Computed values

Calculations on CsTmCdTe₃ (Cmcm) with PBE+D3 yield a lattice parameter along the a axis of 4.424 Å, a cell parameter along the b axis of 16.734 Å and a lattice parameter c of 11.607 Å. Experiment gives it a = 4.457, b = 16.824, c = 11.696 Å (293 K, diffraction, on the paper's own axes).

Calculations on orthorhombic CuGeO₃ with LDA yield a ΔHf of -1.41 eV/atom.